First-principles data

At the r2SCAN level, Ca3Ag (P-6m2, #187) shows a calculated band gap of 0.00 eV. According to r2SCAN, ScZrGa (I4mm, #107) has a density of states within about 0.2 eV of the Fermi level of 0.662 states/eV per atom, a mean Fermi velocity of 3.600 10⁵ m/s, a shear modulus (Hill average) of 42.92 GPa, a Young's modulus (Hill average) of 111.2 GPa, an elastic constant C11 of 147.0 GPa and an elastic constant C12 of 43.14 GPa. At the HSE06+D3(BJ) level, Nb3S2 (I4/mmm, #139) shows a shear modulus (Hill average) of 101.1 GPa, a Young's modulus (Hill average) of 251.6 GPa, an elastic constant C11 of 373.6 GPa, an elastic constant C12 of 144.3 GPa, an elastic constant C13 of 84.76 GPa and an elastic constant C33 of 198.8 GPa. At the PBEsol level, Pd3FeAg2 (P4/mmm, #123) (remark: doubtful: it relaxed to a cell whose proportions differ from the given one's by over 8%) shows a lowest optical phonon at the zone centre (negative if imaginary) of 69.78 cm⁻¹. According to r2SCAN, YCuSe2 (C2/m, #12) has a mean distance from the Y site to its 9 nearest neighbours of 3.025 Å. At the PBEsol level, KSr2O6I (R-3, #148) (+0.75% biaxial strain parallel to (11-20)) shows an energy relative to the unstrained cell of 0.527 meV/atom and a mean in-plane stress, positive in tension of 0.728 GPa. At the rVV10 level, SnTe (R-3m, #166) (+0.75% biaxial strain parallel to (0001)) shows a lowest optical phonon at the zone centre (negative if imaginary) of 43.97 cm⁻¹. According to r2SCAN, FeAsS4 (C2/m, #12) (remark: not the ground state) has a largest spin moment on one atom of 1.167 μB. According to HSEsol+SOC, Ta3W (Pm-3n) has a volume of 17.4 Å³/atom. At the HSE06 level, CdNi (R-3m, #166) shows a calculated band gap of 0.00 eV. At the AM05 level, Ra2TlTaO6 (Fm-3m, #225) shows a mean electron mass of 0.34 m_e. According to AM05, rutile-type RuO2 has a density of states within about 0.4 eV of the Fermi level of 0.708 states/eV per atom. At the PBEsol level, Pb3CdTe4 (C2/m, #12) (remark: doubtful) shows a mean electronic relative permittivity of 27.98 and a long-wavelength refractive index (mean over directions) of 5.290. At the LDA level, LaCuAl2Ga (I4mm, #107) ((001) in-plane biaxial strain of +3%, no out-of-plane cell relaxation) shows a density of states within about 0.2 eV of the Fermi level of 0.286 states/eV per atom, an energy relative to the unstrained cell of 19.82 meV/atom and a mean in-plane stress, positive in tension of 5.422 GPa. At the MGGAC level, Pd3Se2 (R32) (at 2.5 GPa) shows a density of states within about 0.2 eV of the Fermi level of 0.368 states/eV per atom. At the LDA level, CuGaCl4 (I-4, #82) (remark: doubtful) shows a hole mass (harmonic mean over directions) of 4.712 m_e. According to PET-OMAD-S (machine-learned potential), InB3Sb2As2 (Cm, #8) has a volume of 18.8 Å³/atom. According to r2SCAN, TaRu3Ge2 (P4/mmm, #123) (uniaxial [001] strain of +0.8%) has a volume of 14.3 Å³/atom. At the LDA level, Pb3SnO6 (R-3, #148) shows a volume of 13.8 Å³/atom. At the HSE06 level, CaPdAl6 (P4/mmm, #123) ((001) in-plane biaxial strain of -2.4%, no out-of-plane cell relaxation) shows a calculated band gap of 0.00 eV. At the HSE06 level, W2AlC (P63/mmc) (remark: without LO-TO splitting) shows a top optical phonon of 710 cm-1. According to r2SCAN, ZrNi4Ag (F-43m, #216) has a phonon-limited resistivity at 300 K of 12.4 μΩ cm. According to DD-RSH-CAM, KSc2NbO6 (C2/m) has a calculated smallest direct gap of 6.356 eV. At the PBEsol level, ordered MgS0.2Te0.8 (I-4m2, #119) shows a calculated band gap of 2.13 eV. According to r2SCAN, ScRhTe (F-43m, #216) has a lattice constant a of 6.282 Å, a density of 7.380 g/cm³ and a mean distance to the nearest neighbour of 2.720 Å. At the HSE06 level, rock salt ScS (uniaxial [001] strain of -0.75%) shows a volume of 17.3 Å³/atom. Measurements on unstrained ScS (Fm-3m) find a volume of 17.23 Å³/atom (diffraction). At the HSE06 level, CaCuF6 (R-3) (-0.8% biaxial strain in the (0001) plane) shows a volume of 13.8 Å³/atom. According to LDA, ordered Sn0.1Ge0.1Si0.8 (Cm, #8) has a volume of 20.9 Å³/atom. According to PBEsol, ScCoSi (P4/nmm, #129) (remark: without LO-TO splitting) has a top optical phonon of 396 cm-1. According to MACE-MPA-0 (machine-learned potential), CuAgGa2S2Se2 (P1) has a bulk modulus of 58 GPa. At the HSE06 level, GaAsO4 (C2221, #20) shows a calculated band gap of 5.44 eV. At the optB86b-vdW level, Ti2Ga (I4/mmm) shows an energy of formation of -0.37 eV/atom. In experiments on Ti2Ga (P63/mmc), the formation enthalpy is -117 kJ/mol (give or take 0.015, by high-temperature direct synthesis calorimetry).